How well do first-principles methods describe KSmP4O12 (C2/c)?

### Volume
| source | value | notes |
|---|---|---|
| DFT (r2SCAN) | 13.39 Å³/atom | calculated |
| experiment | 13.39 Å³/atom | diffraction |